1. HfZrGe2O8 [I-4]: PBEsol+U mean electron mass 0.78 electron masses
2. InGaAlP3 [P3m1]: DFT-PBEsol mean electron mass 0.12 electron masses
3. Fe6Ga2C [P4/mmm]: PET-OMat-S (machine-learned potential) volume 11.3 Å³ per atom
4. CuPt-ordered In2PAs [R3m], +1% isotropic strain within the (0001) plane: DFT-PBEsol (remark: without LO-TO splitting) top optical phonon 300 cm⁻¹
5. Li [Fm-3m]: PBEsol+SOC elastic constant C44 11.69 GPa, Poisson's ratio (Hill average) 0.320 [observed: Li (bcc, Im-3m): Poisson's ratio 0.36 (298 K)]
6. CsLaCl4 [R-3m]: SevenNet-l3i5 (machine-learned potential) energy of formation -2.32 eV per atom
7. MgCd3Zn2O6 [P3m1], ordered, space group P3m1, 0% unlike pairs: MACE-MPA-0 (machine-learned potential) volume 14.6 Å³ per atom
8. CuInSSe [Pmm2], uniaxial strain ∥ [100]: -0.75%: HSEsol calculated smallest direct gap 0.851 eV [observed: unstrained CuInSSe (alloy, I-42d): band gap 1.2 eV]
9. BiSb3S6, sheet, +2% uniaxial strain in its plane, at right angles to a shortest lattice vector: DFT (LDA) mean electron mass 0.45 electron masses
10. Rb2AgPO4 [P21/m], pressurized to 3 GPa: DFT-PBE calculated smallest direct gap 2.470 eV
11. h-ScN [P63/mmc], -3% uniaxial strain along [0001]: PBEsol0 (remark: doubtful: it includes the strain energy of another functional's geometry) energy relative to the unstrained cell 12.41 meV/atom
12. TiNbN2 [C2/m], uniaxial strain ∥ [010]: -0.75%: AM05 volume 9.9 Å³ per atom